compound & symmetry & system & theory & result & experimental value \\
\hline
lanthanum indium germanide (LaInGe) & #194 & - & GGA-PBE & formation energy per atom -0.55 eV atom⁻¹ & - \\
Ta2RuCu intermetallic & #139 & - & r²SCAN & bulk modulus 229 GPa & - \\
zinc-blende CdS & F-43m & at 2 GPa & GW (G0W0 from PBE) & theoretical Eg (direct) 2.024 eV & CdS (sphalerite, F-43m) at ambient pressure: band gap = 2.42 eV (298 K) \\
L12 scandium trialuminide & - & at 2.5 GPa & LDA & average volume per atom 15.9 Å^3/atom & - \\
wurtzite ZnTe & P63mc & - & AM05 & average volume per atom 28.3 Å^3/atom & volume = 27.59 Å³/atom (diffraction) \\
3C-carborundum & - & - & GGA-PBEsol & bulk modulus 222 GPa & bulk modulus = 221 GPa (zinc-blende (B3, 3C), powder, 300 K, in situ synchrotron XRD) \\
layered hexagonal MoMgN2 & - & (0001) biaxial strain, ε = -1% & PET-MAD-S 1.6 (machine-learned potential) & strain energy Es 3.910 meV per atom; half-trace of the in-plane stress tensor (compression negative) -6.620 GPa & - \\
BeZnS2 & P-4m2 & - & r²SCAN & average volume per atom 16.9 Å^3/atom & - \\